Calculated properties

formula & space group & case & theory & remark & result & lab value \\
\hline
Cs$_4$TlI$_4$Cl & I4, no. 79 & +1.6% uniaxial strain along [100], other dimensions held & hybrid DFT (HSE06) & - & avg. NN distance r$_{NN}$ 3.477 Å; d$_{min}$(Tl–first shell) 2.997 Å; longest Tl bond length in the first coordination shell 2.997 Å & - \\
Al$_2$Se$_2$S & Cm, no. 8 & - & rVV10 & - & theoretical band gap E$_g$ 1.32 eV & - \\
Sn$_3$Si$_{11}$ & R3m, no. 160 & - & PBE0 & - & theoretical minimum direct band gap 1.468 eV & - \\
L12 Pd$_3$Sn & Pm$\bar{3}$m, no. 221 & +3.6% biaxial strain in the (001) plane & DFT (r2SCAN) & - & mean atomic volume 16.5 Å^3/atom & unstrained Pd3Sn (Pm-3m): volume = 15.61 Å³/atom (diffraction) \\
MoN$_2$ & P6$_3$/mmc, no. 194 & - & DFT-PBEsol & - & mean atomic volume 9.3 Å^3/atom & - \\
Al$_2$AsPSe$_8$ & P1, no. 1 & on the lattice of Sc2AsPSe8 & HSE06+D3(BJ) & - & theoretical minimum direct band gap 1.747 eV & - \\
YZrP$_2$ & R$\bar{3}$m, no. 166 & - & DFT (r2SCAN) & - & mass per unit volume 4.918 g/cm³; avg. NN distance r$_{NN}$ 2.707 Å; a-axis lattice constant 3.852 Å; unit-cell edge length c 19.08 Å; ⟨d⟩ from the Zr site to its 6 NNs 2.679 Å & - \\
CaMgRh$_2$N$_2$ & Fmmm, no. 69 & - & AM05 & - & N(E) within ~0.4 eV of E$_F$ 0.408 states/eV per atom & - \\
ZrSi2-type HfGe$_2$ & - & -1.5% biaxial strain in the (010) plane & DFT (r2SCAN) & - & N(E) within ~0.2 eV of E$_F$ 0.289 states/eV per atom; elastic strain energy 6.478 meV atom⁻¹; mean in-plane stress (negative in compression) -3.938 GPa & - \\
K$_2$GeAs$_2$ & Ibam, no. 72 & - & GW (G0W0@r2SCAN) & - & theoretical band gap E$_g$ 1.95 eV & - \\
antifluorite Li$_2$O & - & +2.4% uniaxial strain along [110] & DFT-PBEsol & - & elastic strain energy 2.047 meV atom⁻¹; uniaxial normal stress (compression negative) 3.485 GPa & - \\
LaYPt2 & Amm2 & +0.8% biaxial strain in the (001) plane & DFT (r2SCAN) & - & longest Y bond length in the first coordination shell 3.079 Å; lattice strain Δd/d$_0$ of the (001) planes -0.844 % & - \\
Mo$_3$Rh$_2$Cu$_3$ & Amm2, no. 38 & - & DFT (LDA) & doubtful: it includes the strain energy of another functional's geometry & ΔE$_f$ 0.18 eV/atom & - \\
NaYSeTe & R3m, no. 160 & - & MS2 & - & ΔE$_f$ -1.62 eV/atom & - \\
GaAl$_3$AsSb$_3$ & P3m1, no. 156 & - & SCAN+rVV10 & - & ΔE$_f$ -0.19 eV/atom & - \\
CoMn & Pm$\bar{3}$m, no. 221 & - & SCAN+rVV10 & - & ΔE$_f$ -0.14 eV/atom & - \\
HgGaI4 & P-1 & - & rVV10 & doubtful & electron band mass 1.22 mₑ & - \\
TaReS$_2$Se$_2$ & P3m1, no. 156 & - & rVV10 & - & bulk modulus K 52 GPa & - \\
SrMg$_2$Sb$_2$ & P$\bar{3}$m1, no. 164 & - & DFT (r2SCAN) & - & mean atomic volume 30.4 Å^3/atom & volume = 29.96 Å³/atom (diffraction) \\
GaB3N4 & Pm & - & hybrid DFT (HSE06) & without LO-TO splitting & highest-frequency Γ mode without LO–TO splitting 1266 cm^-1 & - \\
CuIn$_3$P$_2$Se$_2$ & P$\bar{4}$m2, no. 115 & - & OFR2 & - & ΔE$_f$ -0.40 eV/atom & - \\
Hf$_3$TeSe$_8$ & R$\bar{3}$m, no. 166 & - & HSE12 & - & theoretical minimum direct band gap 1.923 eV & - \\
Pb$_2$MgSnSe$_4$ & P2/m, no. 10 & +0.75% uniaxial strain along [010] & DFT-PBEsol & without LO-TO splitting & highest-frequency Γ mode without LO–TO splitting 182 cm^-1 & - \\
BaNiSn3 & I4mm & +1% biaxial strain in the (001) plane & vdW-DF-cx & - & mean atomic volume 25.3 Å^3/atom & - \\
Ba2GaSi5In2 & Amm2 & - & PET-OMat-S (machine-learned potential) & - & ΔE$_f$ -0.13 eV/atom & - \\
In$_2$CuO$_4$ & I4/mmm, no. 139 & - & DFT-PBEsol & without LO-TO splitting & highest-frequency Γ mode without LO–TO splitting 749 cm^-1 & - \\
Mg$_3$Zn$_4$S$_5$Se$_2$ & R3m, no. 160 & - & sX-LDA & - & theoretical band gap E$_g$ 2.58 eV & - \\
gupeiite (Fe$_3$Si) & - & -1.2% uniaxial strain along [110] & rMS-RPBEl & - & mean atomic volume 10.7 Å^3/atom & unstrained Fe3Si (Fm-3m): volume = 11.34 Å³/atom (diffraction) \\
Cd$_5$PbSe$_6$ & C2/m, no. 12 & - & DFT-PBEsol & - & mass per unit volume 7.417 g/cm³; avg. NN distance r$_{NN}$ 2.781 Å; a-axis lattice constant 6.977 Å; lattice parameter b 12.09 Å; unit-cell edge length c 6.988 Å; β angle of the conventional unit cell 109.3 degrees & - \\
ZrTiBr8 & P2 & - & B3LYP+SOC & - & theoretical minimum direct band gap 3.385 eV & - \\
Nb3Zn & Pm-3m & on the lattice of Zr3Zn & SCAN & - & N(E) within ~0.2 eV of E$_F$ 1.526 states/eV per atom; mean magnitude of the group velocity on the Fermi surface 2.711 10⁵ m/s & - \\
La$_3$YO & Pm$\bar{3}$m, no. 221 & at 0.5 GPa & DFT (r2SCAN) & - & N(E) within ~0.2 eV of E$_F$ 0.788 states/eV per atom & - \\